DFT results

Compound & Space group & experimental value & Theory & Remark & ΔHf [eV atom⁻¹] \\
\hline
BeP2Sb2Si2Zn & No. 5 & - & BLYP & - & -0.11 \\
BaSn2SrTe4 & No. 10 & - & HSE & doubtful: it includes the strain energy of another functional's geometry & -1.07 \\
MgPtSbZn & No. 216 & - & PET-OMAD-S (machine-learned potential) & - & -0.23 \\
BaInMgSr & No. 216 & - & HSE & doubtful: it includes the strain energy of another functional's geometry & -0.28 \\
CoSi2 & No. 123 & CoSi2 (Fm-3m): formation enthalpy = -24.6 kcal/mol (298 K) & SCAN & doubtful: it includes the strain energy of another functional's geometry & -0.28 \\
Al5Ni4Ti & No. 123 & - & PET-OMat-S (machine-learned potential) & - & -0.61 \\
Nb2Ta3 & No. 166 & - & HSE & - & -0.01 \\
Ta3W5 & No. 229 & - & HSE & doubtful: it includes the strain energy of another functional's geometry & -0.11 \\
Sc2SeSi & No. 123 & - & GGA-PBEsol & - & -1.22 \\
InB3P2As2 & Cm & - & GGA-PBEsol & - & 0.02 \\
BaNa2O2 & No. 164 & - & vdW-DF-cx & - & -1.97 \\
MgNb2O6 & No. 38 & MgNb2O6 (Pbcn): formation enthalpy = -2576 kJ/mol (powder, DSC heat of reaction of MgO with Nb2O5) & HSE & - & -2.69 \\
In2Ti5W & No. 139 & - & r²SCAN & - & -0.19 \\
Al2Na2S3Se & No. 1 & - & MS2 & doubtful: it includes the strain energy of another functional's geometry & -1.28 \\
B2NbW & No. 38 & - & DFT-LDA & - & -0.65 \\
B4Ta & No. 194 & - & r²SCAN & - & -0.24 \\
Sr2TiGaN & P4/mmm & - & HSE & doubtful: it includes the strain energy of another functional's geometry & -0.58 \\
BaCaSe2 & No. 194 & - & RPA@r2SCAN & - & -2.28 \\
O5STi3 & No. 157 & - & rVV10 & - & -2.78 \\
LuZn2SbSO5 & P1 & - & r2SCAN+D3(BJ) & doubtful: it includes the strain energy of another functional's geometry & -1.97 \\
CdS5Zn4 & No. 160 & - & SevenNet-l3i5 (machine-learned potential) & - & -0.76 \\
HfTa3P4 & Pm-3m & - & GGA-PBEsol & - & -0.68 \\
AgCuSn & No. 107 & - & HSE & - & 0.07 \\
Pd2Si & No. 225 & Pd2Si (P-62m): formation enthalpy = -240 kJ/mol, or -0.828 eV/atom (298 K) & optB86b-vdW & - & -0.58 \\
AgNi2W & No. 123 & - & r²SCAN & - & 0.15 \\
KLaSeTe & No. 160 & - & GGA-PBEsol & - & -1.61 \\
BaO8S2Sr & No. 148 & - & HSE & - & -2.31 \\
Ag2PdSn4 & No. 166 & - & r2SCAN+rVV10 & - & -0.07 \\
Mg5S4Te & No. 160 & - & GGA-PBEsol & - & -1.27 \\
La3InS & Pm-3m & - & SCAN & - & -1.13 \\
Ca3BAsO3 & P63/mmc & - & DFT-LDA & - & -2.61 \\
Co4FeMn & No. 156 & - & SevenNet-l3i5 (machine-learned potential) & - & 0.08 \\